ordered Mg0.75Zn0.25O [R-3m] by PBE+D3(BJ) → volume 9 Å³ per atom
Ga2SbCl [P-6m2] by rev-vdW-DF2 → volume 28 Å³ per atom
C15 LaIr2 by PET-OMAD-S (machine-learned potential) → volume 19 Å³ per atom [expt.: volume 18.92 Å³/atom (diffraction)]
Ba2NF [P-3m1], +1.5% isotropic strain within the (0001) plane by GGA-PBEsol → volume 22 Å³ per atom
WCu [R-3m], -2.25% isotropic strain within the (0001) plane by GGA-PBEsol → volume 13 Å³ per atom
HfReS2Se2 [P-6m2], +3.6% isotropic strain within the (0001) plane by rev-vdW-DF2 → volume 22 Å³ per atom
ordered Hf0.25Ti0.75Si0.5Ge0.5 [Pm], -1.5% isotropic strain within the (001) plane by GGA-PBEsol → volume 15 Å³ per atom
Ca2O [R-3m] by PBE+D3 → volume 21 Å³ per atom
ordered Ta0.5Nb0.5As [Imm2], +1.6% isotropic strain within the (100) plane by MACE-MPA-0+D3(BJ) (machine-learned potential) → volume 17 Å³ per atom
Sb3N5 [Imm2] by DFT-LDA (remark: doubtful: it relaxed to a cell whose proportions differ from the given one's by over 8%) → volume 13 Å³ per atom
ordered GaP0.75As0.25 [Cm] by PET-OMat-S (machine-learned potential) → volume 22 Å³ per atom
ordered In0.5Al0.5P0.5As0.5 [Pmm2], at 0.5 GPa by PET-OMAD-S (machine-learned potential) → volume 24 Å³ per atom
ordered In0.4Ga0.2Al0.4P [R3m], under uniaxial strain of +2.4% in the [1-100] direction by r²SCAN → volume 23 Å³ per atom
SrSnTi2O6 [P4/mmm], at 8 GPa by CHGNet 0.3.0 (machine-learned potential) → volume 12 Å³ per atom
baddeleyite TiO2, at 7.5 GPa by CHGNet 0.3.0 (machine-learned potential) → volume 10 Å³ per atom [expt.: TiO2 (P21/c) at ambient pressure: volume 8.68 Å³/atom (diffraction)]
ordered Hf0.4Zr0.6O2 [I4/mmm], +1% isotropic strain within the (001) plane by PET-OMAD-S (machine-learned potential) → volume 11 Å³ per atom